At the r²SCAN level, monoclinic Sc₂RhO₅ (space group C2/c) shows a largest atomic moment of 0.50 μB, a magnetisation of 0.00 T and a lead of parallel spins over the best other order of -6 meV per magnetic atom.
According to r2SCAN+U, orthorhombic Ga₃VO₆ (space group Pna2₁) has a largest atomic moment of 1.46 μB, a magnetisation of 0.00 T and a lead of parallel spins over the best other order of -61 meV per magnetic atom.
At the r²SCAN level, monoclinic BaLaO₂ (space group P2/m) shows a largest atomic moment of 0.15 μB, a magnetisation of 0.00 T and a size of the spin polarisation at Fermi level of 0.00 %.
At the r2SCAN+rVV10 level, monoclinic Sc₂VTe₅ (space group C2/m) (remark: the magnetic order is undecided) shows a largest atomic moment of 2.02 μB, a magnetisation of 0.08 T, a size of the spin polarisation at Fermi level of 28 % and a lead of parallel spins over the best other order of 1 meV per magnetic atom.
According to r²SCAN, orthorhombic MnGaB (space group Pmmm) has a largest atomic moment of 3.58 μB, a magnetisation of 0.00 T, a size of the spin polarisation at Fermi level of 0.00 % and a lead of parallel spins over the best other order of -39 meV per magnetic atom.
According to r²SCAN, monoclinic Cu₄Nb₃WO₁₂ (space group Cm) (remark: the magnetic order is undecided) has a largest atomic moment of 0.24 μB and a magnetisation of 0.04 T.
According to r²SCAN, HfVZn2 (space group R3m) has a largest atomic moment of 1.95 μB, a magnetisation of 0.00 T and a size of the spin polarisation at Fermi level of 0.00 %.
At the r²SCAN level, orthorhombic MnCo₃ (space group Immm) shows a largest atomic moment of 3.36 μB, a magnetisation of 2.29 T, a size of the spin polarisation at Fermi level of 43 % and a lead of parallel spins over the best other order of 122 meV per magnetic atom. Experimentally, Co0.75Mn0.25 (alloy, Fm-3m) has an ordered moment of 0.6 μB (for Co, average moment) and a saturation moment per atom of 0.5 μB (magnetisation).
According to r2SCAN+U, tetragonal RbKMnV₂O₇ (space group P4₂/mnm) has a largest atomic moment of 4.03 μB, a magnetisation of 0.00 T and a lead of parallel spins over the best other order of -1 meV per magnetic atom.
At the r²SCAN level, FeCoCu2Be3 (space group I4mm) (remark: the magnetic order is undecided) shows a largest atomic moment of 2.39 μB, a magnetisation of 0.00 T, a size of the spin polarisation at Fermi level of 0.00 % and a lead of parallel spins over the best other order of -2.1 meV per magnetic atom.
According to r2SCAN+rVV10, CoGaNbS5 (space group P21/m) has a largest atomic moment of 1.77 μB, a magnetisation of 0.00 T, a size of the spin polarisation at Fermi level of 0.00 % and a lead of parallel spins over the best other order of -14.9 meV per magnetic atom.
According to r²SCAN, orthorhombic WCoNi₂ (space group Pmmn) has a largest atomic moment of 1.34 μB, a magnetisation of 0.00 T, a size of the spin polarisation at Fermi level of 0.00 % and a lead of parallel spins over the best other order of -71 meV per magnetic atom.
At the r²SCAN level, ZrTi2Co (space group P4/mmm) (remark: the magnetic order is undecided) shows a largest atomic moment of 1.40 μB, a magnetisation of 0.17 T, a size of the spin polarisation at Fermi level of 5 % and a lead of parallel spins over the best other order of 3 meV per magnetic atom.
According to r2SCAN+U, Y3MnO6 (space group P-1) has a largest atomic moment of 3.25 μB, a magnetisation of 0.00 T and a lead of parallel spins over the best other order of -9 meV per magnetic atom.
According to r²SCAN, tetragonal Mn₂GaGe (space group P4/mmm) has a largest atomic moment of 3.71 μB, a magnetisation of 0.00 T, a size of the spin polarisation at Fermi level of 0.00 % and a lead of parallel spins over the best other order of -133 meV per magnetic atom.
According to r2SCAN+U, orthorhombic Ni₂HfO₅ (space group Pnnm) has a largest atomic moment of 1.62 μB, a magnetisation of 0.00 T and a lead of parallel spins over the best other order of -7 meV per magnetic atom.
At the r2SCANh level, tetragonal Ba₂Sm₂ZnMn₂FeO₁₀ (space group P4̄m2) (remark: 4f moments left out) shows a largest atomic moment of 3.85 μB and a magnetisation of 0.00 T.
According to r2SCAN+U+rVV10, monoclinic MnInO(AsO₄) (space group C2/c) has a largest atomic moment of 4.18 μB.
At the r²SCAN level, monoclinic Cr₃Ni₃Pd (space group C2/m) shows a largest atomic moment of 2.84 μB, a magnetisation of 0.14 T, a size of the spin polarisation at Fermi level of 1 % and a lead of parallel spins over the best other order of -410 meV per magnetic atom.
According to r2SCAN+rVV10, monoclinic KTeCl₆ (space group C2/c) (remark: the magnetic order is undecided) has a largest atomic moment of 0.13 μB and a magnetisation of 0.05 T.
At the r²SCAN level, monoclinic SrCoSc₂S₆ (space group C2/m) shows a largest atomic moment of 1.71 μB, a magnetisation of 0.00 T and a lead of parallel spins over the best other order of -61 meV per magnetic atom.
At the r2SCAN+U level, triclinic LiCoBr₂F (space group P1̄) shows a largest atomic moment of 2.58 μB, a magnetisation of 0.00 T and a lead of parallel spins over the best other order of -3 meV per magnetic atom.
According to r2SCAN+rVV10, triclinic Ti₂SiS₅ (space group P1̄) has a largest atomic moment of 0.63 μB, a magnetisation of 0.00 T, a size of the spin polarisation at Fermi level of 0.00 % and a lead of parallel spins over the best other order of -24 meV per magnetic atom.
According to r2SCAN+U, spinel Mn2TiO4 (space group Fd-3m) has a largest atomic moment of 4.22 μB, a magnetisation of 0.00 T and a lead of parallel spins over the best other order of -33 meV per magnetic atom. Experiment gives it a saturation moment per atom of 0.0643 μB (spinel). Experiment gives Mn2TiO4 (α, P4122) an ordered moment of 4.9 μB (for Mn, Mn I site, neutron diffraction).